First-principles data

NaPdH [P4/mmm] by DFT (r2SCAN) → crystal density 5.24 g/cm^3, E_compound − E_competing phases 51 meV/atom, cohesive energy of the solid 2.73 eV/atom, DOS(EF) 0.13 per eV per atom
Bi3SbBrCl3 [#12] by r2SCAN+rVV10 → volume per atom 31.5 Å³ per atom
AlBaKF6 [#156] by DFT (r2SCAN) → magnetic moment per atom 0.00 Bohr magnetons per atom
SnBa3O [#176] by hybrid DFT (HSE06) → magnetic moment per atom 0.00 Bohr magnetons per atom
TaAs2S2 [#160] by r2SCAN+D3 → magnetic moment per atom 0.11 Bohr magnetons per atom
Li2NaS [#164] by DFT (PBEsol) → electrical resistivity at 300 K 39.0 μΩ-cm
MoNb2B2 [#127] by DFT (r2SCAN) → formation enthalpy -0.72 eV/atom
ScCN2F [#47] by hybrid DFT (HSE06) → calculated band gap Eg 4.06 eV
CsSn5 [P6/mmm] by DFT (PBEsol) → crystal density 6.20 g/cm^3, DOS(EF) 0.48 per eV per atom
GeSiHI [#156] by DFT (r2SCAN) → crystal density 3.77 g/cm^3, E_compound − E_competing phases 118 meV/atom, cohesive energy of the solid 3.07 eV/atom
rutile germanium oxide by DFT (r2SCAN) → electronic dielectric constant 4.01, wavenumber of the softest optical phonon 167 cm^-1, highest phonon frequency at Γ with the non-analytical term correction 855 cm^-1, negative-permittivity bandwidth in the 770–1250 cm⁻¹ range 17 cm^-1; vs measured: electronic permittivity = 4.4 (along c)
ZnZr2Sc [#123] by DFT (r2SCAN) → largest atomic magnetic moment 0.29 μ_B, μ0M 0.00 T, Fermi-level spin polarization magnitude 0.0 %, energy of the lowest non-ferromagnetic order relative to the ferromagnetic state -11.1 meV per magnetic atom